Calculated properties

| Compound | Symmetry | System | Functional | Remark | Result | observed |
|---|---|---|---|---|---|---|
| Hg2Zn3S4Se | Imm2 | (010) surface, 4.0 Å film | hybrid DFT (HSE06) | - | ionization potential 5.79 eV | - |
| rhombohedral Sb | R-3m | (10-11) surface, 7.2 Å film | DFT (LDA) | - | density of states within about 0.2 eV of the Fermi level 0.122 states/eV per atom | - |
| alpha-GeSe | Pnma | sheet, 2 layers | rev-vdW-DF2 | - | calculated smallest direct gap 0.983 eV | GeSe (Pnma): smallest direct gap 1.52 eV (nanostructure, 4 layers, diffuse reflectance) |
| InGaAlAs3 | P3m1 | - | DFT (LDA) | - | lattice constant a 4.070 Å; lattice constant c 9.999 Å; density 5.050 g/cm³; mean distance to the nearest neighbour 2.462 Å; shortest distance between two atoms 2.427 Å | - |
| CuPt-ordered InAlP2 | R3m | neutral H interstitial, 28-atom cell, from the pure elements | DFT (LDA) | doubtful: it includes the strain energy of another functional's geometry | defect formation energy 1.49 eV | - |
| L11 AgSbTe2 | - | - | DFT-PBEsol | - | lattice constant a 4.279 Å; lattice constant c 20.39 Å; density 7.469 g/cm³; mean distance to the nearest neighbour 2.965 Å; shortest distance between two atoms 2.930 Å | a = 4.295, c = 21.073 Å (neutron powder diffraction); AgSbTe2 (Fm-3m): density 7.12 g/cm³ (composition possibly Ag19Sb29Te52) |
| In5PAs4 | I-4m2 | (100) surface, 8.7 Å film | DFT (r2SCAN) | - | calculated smallest direct gap 1.129 eV | - |
| Pb2ZrTiO6 | No. 25 | - | r2SCAN0 | - | calculated widest gap near the Fermi level 4.649 eV; calculated gap between filled and empty levels 4.649 eV | - |
| BiSbSeTe2 | - | neutral bismuth on the antimony site (Bi_Sb) in a sheet, 20-atom simulation cell, with respect to the elemental phases | PET-OMat-S (machine-learned potential) | - | defect formation energy -0.26 eV | - |
| MnPTe3 | - | atomically thin sheet | HSEsol | - | net moment 0.96 μB per atom | - |
| HfZrGe2S2 | No. 99 | - | PET-MAD-S 1.6 (machine-learned potential) | - | bulk modulus 123 GPa | - |
| Fe4CoPt5 | P4/mmm | (110) surface, 7.6 Å film | SevenNet-l3i5 (machine-learned potential) | - | surface energy 2.08 J/m² | - |
| VNbCN | No. 156 | neutral niobium vacancy (Vac_Nb), -1.5% biaxial strain in the (0001) plane, 36-atom supercell | rVV10 | - | density of states within about 0.4 eV of the Fermi level 0.444 states/eV per atom | - |
| K2BaSi4 | No. 46 | neutral potassium vacancy (V_K) (10-fold site), 28-atom simulation cell, with respect to the elemental phases | PET-OMat-S (machine-learned potential) | - | defect formation energy 0.54 eV | - |
| Ru4CoNiAl6 | No. 65 | - | DFT-PBEsol | doubtful | density of states within about 0.4 eV of the Fermi level 0.520 states/eV per atom; spin polarisation near the Fermi level -11.58 % | - |
| wurtzite CdS | - | phosphorus substitutional on sulfur (P_S), +0.75% biaxial strain in the (0001) plane, 1/18 doping | DFT (LDA) | doubtful: the moment doesn't fit the electron count, so bands are partly filled on this k-mesh | net spin moment of the cell 0.526 μB; largest spin moment on one atom 0.188 μB | - |